Compound	Space group	Case	Method	Remark	Result	experimental value
InZr3	No. 194	In_Zr^0 (site 2 of 2), supercell size: 32 atoms, chemical potential limit: Zr-rich	r²SCAN	-	defect formation enthalpy ΔHf 1.16 eV	-
(100) RuCoYGe2 surface	No. 119	film thickness 8.1 Å	PBEsol+DMFT	-	theoretical VBM–CBM gap 0.00 eV	-
AuAgK2S2	No. 12	-	HSE03	-	theoretical VBM–CBM gap 2.82 eV	-
Zn2RuSi	No. 194	-	PBEsol	-	cell volume per atom 14.4 Å³/atom	-
Hf2TiSiC4	P3m1	-	HISS	doubtful	orientationally averaged effective hole mass (harmonic average) 3.616 m₀	-
Zr2Hf3N4	No. 12	-	TM	-	D(E) averaged from about 0.2 eV below to about 0.2 eV above EF 0.372 states/eV per atom	-
Pb5SSe3Te	No. 8	Pb_Se^0 (site 3 of 3), 30-atom supercell	PBEsol	doubtful: the moment doesn't fit the electron count, so bands are partly filled on this k-mesh	net spin magnetization integrated over the cell 0.509 Bohr magnetons; largest local magnetic moment (spin contribution) 0.076 Bohr magnetons	-
(11-20) Ga4Ni3Sr3 surface	No. 160	film thickness 10.3 Å	PET-OMat-S (machine-learned potential)	-	γ_surf 0.85 J/m^2	-
InBaP	No. 62	-	HSE06	doubtful: it includes the strain energy of another functional's geometry	heat of formation -0.87 eV per atom	-
wurtzite ZnS	No. 186	Na_Zn, 1 out of 18	DD-RSH-CAM	-	theoretical largest energy gap near the Fermi level 3.335 eV; net spin magnetization integrated over the cell 1 Bohr magnetons; largest local magnetic moment (spin contribution) 0.080 Bohr magnetons	undoped ZnS (2H, P63mc): band gap = 3.91 eV (2 K, gap at Gamma)
Cd2Pb4TeSe5	No. 5	-	HSE06	-	cell volume per atom 28.2 Å³/atom	-
In2Bi2Se5	P-3m1	neutral In-on-Se antisite (next to 3 Bi and 3 In), 36-atom cell	r2SCAN+D3(BJ)	-	average outward relaxation of the first-neighbor shell around the defect -0.009 angstrom; largest displacement of a host atom 0.155 angstrom	-
Cu4BaO4	No. 125	La_Ba, 1 out of 4	HSE06	-	net spin magnetization integrated over the cell 7 Bohr magnetons; largest local magnetic moment (spin contribution) 0.455 Bohr magnetons	-
Au2LaCa2	No. 127	-	HSE06	doubtful	D(E) averaged from about 0.2 eV below to about 0.2 eV above EF 0.494 states/eV per atom	-
(11-20) GaInP2 surface	No. 156	film thickness 8.0 Å	vdW-DF-cx	-	ionization potential 5.32 eV	-
Pd6PtSc	No. 123	Pd_Pt^0, 32 atoms per supercell, pure elements as reference	r²SCAN	-	defect formation enthalpy ΔHf 0.02 eV	-
Al3Ti2ZrHf	No. 38	-	MACE-MPA-0 (machine-learned potential)	-	enthalpy of mixing ΔH_mix from the P6/mmm end members Hf2Ti2Al3 and Zr2Ti2Al3 0.027 meV per atom	-
FeCrAs	No. 189	-	r²SCAN	not the ground state	D(E) averaged from about 0.4 eV below to about 0.4 eV above EF 1.006 states/eV per atom; spin polarization ratio near the Fermi energy 3.29 %; largest local magnetic moment (spin contribution) 2.796 Bohr magnetons	ordered moment = 1.38 μB (single crystal, for Cr, 2.5 K, single-crystal neutron diffraction)
Cd3MgTe4	No. 6	In_Cd (site 3 of 3), 1 out of 12	r²SCAN	-	unit cell dimension a 7.593 angstrom; b lattice parameter 4.637 angstrom; cell parameter along the c axis 8.027 angstrom; average nearest-neighbor distance at the 4-coordinate dopant site 2.965 angstrom; ΔV_atom/V_atom 1.216 %	-
Sn4S5Te3	No. 6	S_Te^0 (site 2 of 3), 24 atoms per supercell, pure elements as reference	r2SCAN+D3(BJ)	-	defect formation enthalpy ΔHf -0.77 eV	-
Sr2Ir3AgSn4	P-4m2	-	r2SCAN+SOC	-	D(E) averaged from about 0.4 eV below to about 0.4 eV above EF 0.585 states/eV per atom	-
InPt2Np2	No. 127	-	OFR2	doubtful: it includes the strain energy of another functional's geometry	heat of formation -0.48 eV per atom	-
Pd4Zr3Sb4	No. 121	-	PBEsol+DMFT	-	largest lasting magnetic moment of any d shell in the paramagnetic regime 0.004 Bohr magnetons	-
In6NiRh5	No. 10	-	HSEsol	-	D(E) averaged from about 0.4 eV below to about 0.4 eV above EF 0.288 states/eV per atom	-